RbZn4P3 (P4/mmm) | r2SCAN | theoretical smallest valence-to-conduction band separation at the same k-point: 0.48 eV
monoclinic Gd₂Ti₄O₁₁ (C2/c) | r2SCAN | theoretical smallest valence-to-conduction band separation at the same k-point: 3.65 eV
orthorhombic K₂MnS₂ (Ibam) | r2SCAN+rVV10 | theoretical smallest valence-to-conduction band separation at the same k-point: 2.93 eV
orthorhombic AsPS₃ (Ima2) | r2SCAN+rVV10 | theoretical smallest valence-to-conduction band separation at the same k-point: 2.03 eV
(H3O)2ZrF6 (C2/c) | r2SCAN+rVV10 | theoretical smallest valence-to-conduction band separation at the same k-point: 7.11 eV
rock-salt sodium chloride | r2SCAN | theoretical smallest valence-to-conduction band separation at the same k-point: 5.97 eV; vs observed: band gap = 9.0 eV
monoclinic BaSr₂Cr₂O₈ (C2) | r2SCAN+U | theoretical smallest valence-to-conduction band separation at the same k-point: 0.56 eV
monoclinic copper selenite (CuSeO₃) (P2₁/c) | r2SCAN+rVV10 | theoretical smallest valence-to-conduction band separation at the same k-point: 1.62 eV
cubic Ba₃Zn₅In₂O₁₁ (F4̄3m) | r2SCAN | theoretical smallest valence-to-conduction band separation at the same k-point: 2.29 eV
tetragonal MgZn₂BeO₄ (I4̄2m) | r2SCAN | theoretical smallest valence-to-conduction band separation at the same k-point: 2.77 eV
Th3Sb2N2 (C2/m) | r2SCAN | theoretical smallest valence-to-conduction band separation at the same k-point: 0.57 eV | theoretical E_gap with SO coupling: 0.07 eV
hexagonal La₃CuSnS₇ (P6₃) | r2SCAN | theoretical smallest valence-to-conduction band separation at the same k-point: 2.11 eV | theoretical E_gap with SO coupling: 2.09 eV
hexagonal EuYSi₄N₇ (P6₃mc) | r2SCAN | theoretical smallest valence-to-conduction band separation at the same k-point: 0.97 eV
tetragonal BaNdCuO₂(BO₃) (P4bm) | r2SCAN (remark: 4f levels left out) | theoretical smallest valence-to-conduction band separation at the same k-point: 1.33 eV
Ho2O2S (P-3m1) | r2SCAN (remark: 4f levels left out) | theoretical smallest valence-to-conduction band separation at the same k-point: 3.69 eV
orthorhombic La₂InSbO₇ (Imma) | r2SCAN | theoretical smallest valence-to-conduction band separation at the same k-point: 2.94 eV | theoretical E_gap with SO coupling: 2.94 eV
monoclinic Ba₂LaWO₆ (C2/m) | r2SCAN+U | theoretical smallest valence-to-conduction band separation at the same k-point: 1.25 eV | theoretical E_gap with SO coupling: 1.19 eV
orthorhombic Ga₂MoO₄(SeO₃)₂ (Pnma) | r2SCAN | theoretical smallest valence-to-conduction band separation at the same k-point: 3.93 eV
orthorhombic KTb₂CuS₄ (Cmcm) | r2SCAN (remark: 4f levels left out) | theoretical smallest valence-to-conduction band separation at the same k-point: 1.25 eV
rhombohedral SrMn₃(CO₃)₄ (R32) | r2SCAN+U | theoretical smallest valence-to-conduction band separation at the same k-point: 4.20 eV
monoclinic europium thiosilicate (Eu₂SiS₄) (P2₁/m) | r2SCAN | theoretical smallest valence-to-conduction band separation at the same k-point: 0.31 eV
cubic Bi₃Al₅S₁₂ (Ia3̄d) | r2SCAN | theoretical smallest valence-to-conduction band separation at the same k-point: 2.43 eV | theoretical E_gap with SO coupling: 1.83 eV
orthorhombic Sm₃OsO₇ (Cmcm) | r2SCAN (remark: 4f levels left out) | theoretical smallest valence-to-conduction band separation at the same k-point: 1.31 eV | theoretical E_gap with SO coupling: 0.94 eV
hexagonal ZIS (P3̄m1) | r2SCAN+rVV10 | theoretical smallest valence-to-conduction band separation at the same k-point: 0.52 eV; vs observed: ZnIn2S4 (hexagonal, P63mc): band gap = 2.5 eV (powder, 300 K, UV-Vis diffuse reflectance)
orthorhombic Cs₂Pd₃S₄ (Fmmm) | r2SCAN+rVV10 | theoretical smallest valence-to-conduction band separation at the same k-point: 1.58 eV
ZnGaAlS4 (I-4) | r2SCAN | theoretical smallest valence-to-conduction band separation at the same k-point: 3.50 eV
monoclinic TiSnO₄ (Cm) | r2SCAN | theoretical smallest valence-to-conduction band separation at the same k-point: 2.43 eV | theoretical E_gap with SO coupling: 2.43 eV
orthorhombic Bi₂Fe₄O₉ (Pbam) | r2SCAN+U | theoretical smallest valence-to-conduction band separation at the same k-point: 2.61 eV | theoretical E_gap with SO coupling: 2.54 eV; vs observed: band gap = 2.1 eV (approximate value); Bi2Fe4O9 (Pbam): smallest direct gap = 2.8 eV (film, optical)
monoclinic AgFe(SeO₄)₂ (C2/m) | r2SCAN+U | theoretical smallest valence-to-conduction band separation at the same k-point: 1.33 eV
orthorhombic ordered TlTe₀.₅S₁.₅ (Pnma) | r2SCAN+rVV10 | theoretical smallest valence-to-conduction band separation at the same k-point: 1.59 eV | theoretical E_gap with SO coupling: 1.26 eV; vs observed: smallest direct gap = 1.61 eV (UV/Vis/NIR absorption)
LiHgPO4 (P-421m) | r2SCAN | theoretical smallest valence-to-conduction band separation at the same k-point: 3.13 eV | theoretical E_gap with SO coupling: 2.46 eV
orthorhombic Sr₆Fe(CN₂)₂N₃ (P2₁2₁2) | r2SCAN | theoretical smallest valence-to-conduction band separation at the same k-point: 1.17 eV